Computed values

PET-OMat-S (machine-learned potential) gives hexagonal La2O3 (P-3m1, no. 164) (+2.4% biaxial strain in the (0001) plane, other dimensions held) an energy difference ΔE with respect to the unstrained lattice of 17.38 meV per atom and an average of the two in-plane principal stresses (tension taken as positive) of 6.581 GPa.
DFT (LDA) gives rocksalt MgO an atomic volume of 9 A^3/atom. Measurements on it find a volume of 9.33 Å³/atom (diffraction).
DFT (r2SCAN) gives tetragonal WCaO4 (I4_1/amd, no. 141) a theoretical Eg^dir of 4.780 eV.
PET-OMAD-S (machine-learned potential) predicts that GeSi3 (P-4m2) (+3.6% biaxial strain in the (110) plane) has an atomic volume of 21 A^3/atom.
SCAN gives trigonal CSi3 (P3m1, no. 156) an atomic volume of 15 A^3/atom.
PBE+SOC predicts that Ag2InSn (P4/mmm) has a density of states within about 0.2 eV of the Fermi energy of 0.340 states/eV per atom and an average electron speed at the Fermi level of 11.23 10⁵ m/s.
DFT (LDA) predicts that cubic CdBa3O4 (Pm-3m, no. 221) has an atomic volume of 19 A^3/atom.
MACE-MPA-0 (machine-learned potential) predicts that cubic Cs2TeI6 (Fm-3m, no. 225) (at 1 GPa) (remark: without LO-TO splitting) has a highest-frequency Γ mode without LO–TO splitting of 151 cm^-1.